DFT results

1. Rh4CoNiZn6 (I4/mmm): MACE-MPA-0 (machine-learned potential) single-crystal elastic constant C44 95.33 GPa, VRH Poisson's ratio 0.310, polycrystalline longitudinal sound velocity 5.013 km/s, isotropic aggregate V_S 2.629 km/s, Debye temperature derived from elastic moduli 369.1 K
2. Mg2LuTaO6 (R3): MACE-MPA-0 (machine-learned potential) single-crystal elastic constant C44 84.41 GPa, VRH Poisson's ratio 0.268, polycrystalline longitudinal sound velocity 6.085 km/s, isotropic aggregate V_S 3.424 km/s, Debye temperature derived from elastic moduli 498.8 K
3. LaTlSe2 (R-3m): PET-OMat-S (machine-learned potential) single-crystal elastic constant C44 20.37 GPa, VRH Poisson's ratio 0.271, polycrystalline longitudinal sound velocity 3.038 km/s, isotropic aggregate V_S 1.704 km/s, Debye temperature derived from elastic moduli 176.5 K
4. Cd5ZnSSe5 (P3m1): SevenNet-0 (machine-learned potential) single-crystal elastic constant C44 11.71 GPa, VRH Poisson's ratio 0.371, polycrystalline longitudinal sound velocity 3.497 km/s, isotropic aggregate V_S 1.585 km/s, Debye temperature derived from elastic moduli 174.6 K
5. Y₅SiSe₄ (I4/m): MACE-MPA-0 (machine-learned potential) single-crystal elastic constant C44 30.17 GPa, VRH Poisson's ratio 0.247, polycrystalline longitudinal sound velocity 4.870 km/s, isotropic aggregate V_S 2.823 km/s, Debye temperature derived from elastic moduli 322.0 K
6. Sr2NiO3F (P4/nmm): PET-OMat-S (machine-learned potential) single-crystal elastic constant C44 41.63 GPa, VRH Poisson's ratio 0.285, polycrystalline longitudinal sound velocity 5.453 km/s, isotropic aggregate V_S 2.988 km/s, Debye temperature derived from elastic moduli 411.8 K
7. Pt₃Ag₅ (R3̄m): DFT-PBEsol single-crystal elastic constant C44 36.70 GPa, VRH Poisson's ratio 0.367, polycrystalline longitudinal sound velocity 4.075 km/s, isotropic aggregate V_S 1.871 km/s, Debye temperature derived from elastic moduli 250.0 K
8. BaIrF6 (R-3m): SevenNet-0 (machine-learned potential) single-crystal elastic constant C44 13.37 GPa, VRH Poisson's ratio 0.382, polycrystalline longitudinal sound velocity 3.254 km/s, isotropic aggregate V_S 1.420 km/s, Debye temperature derived from elastic moduli 191.1 K
9. Na2PdBr6 (R-3): PET-MAD-S 1.6+D3(BJ) (machine-learned potential) single-crystal elastic constant C44 10.73 GPa, VRH Poisson's ratio 0.300
10. NbIrSi (F4̄3m): DFT (LDA) single-crystal elastic constant C44 109.5 GPa, VRH Poisson's ratio 0.324, polycrystalline longitudinal sound velocity 5.783 km/s, isotropic aggregate V_S 2.953 km/s, Debye temperature derived from elastic moduli 385.5 K
11. Sc₅Fe₄Cu (P4/mmm): PET-OMat-S (machine-learned potential) single-crystal elastic constant C44 35.21 GPa, VRH Poisson's ratio 0.309, polycrystalline longitudinal sound velocity 4.899 km/s, isotropic aggregate V_S 2.576 km/s, Debye temperature derived from elastic moduli 343.1 K
12. Ti₅WRu₄ (P4/mmm): MACE-MPA-0 (machine-learned potential) single-crystal elastic constant C44 80.08 GPa, VRH Poisson's ratio 0.304, polycrystalline longitudinal sound velocity 6.074 km/s, isotropic aggregate V_S 3.220 km/s, Debye temperature derived from elastic moduli 435.9 K
13. Ge (P43212): SevenNet-0 (machine-learned potential) single-crystal elastic constant C44 8.48 GPa, VRH Poisson's ratio 0.392, empirical-model Hv 1.386 GPa, polycrystalline longitudinal sound velocity 3.036 km/s, isotropic aggregate V_S 1.278 km/s, Debye temperature derived from elastic moduli 154.8 K; vs lab value: Ge (Fd-3m): Poisson's ratio = 0.207 (isotropic average of measured elastic constants), microindentation hardness = 800 kgf/mm² (single crystal), longitudinal speed of sound = 5400 m/s, or 5.4 km/s (low frequency); Ge (cubic, Fd-3m): transverse speed of sound = 3.2 km/s; Ge (diamond type, Fd-3m): Debye temperature = 360 K
14. Pt₅Ni₃ (I4̄m2): EAM (force field) single-crystal elastic constant C44 86.86 GPa, VRH Poisson's ratio 0.375, polycrystalline longitudinal sound velocity 4.219 km/s, isotropic aggregate V_S 1.885 km/s, Debye temperature derived from elastic moduli 267.3 K
15. CeAu₆Si₂ (P4/mmm): SevenNet-l3i5 (machine-learned potential) single-crystal elastic constant C44 10.28 GPa, VRH Poisson's ratio 0.450, polycrystalline longitudinal sound velocity 2.915 km/s, isotropic aggregate V_S 0.880 km/s, Debye temperature derived from elastic moduli 112.4 K
16. CuTlSe₂ (P4̄m2): DFT-PBEsol single-crystal elastic constant C44 26.91 GPa, VRH Poisson's ratio 0.351, polycrystalline longitudinal sound velocity 3.402 km/s, isotropic aggregate V_S 1.631 km/s, Debye temperature derived from elastic moduli 186.2 K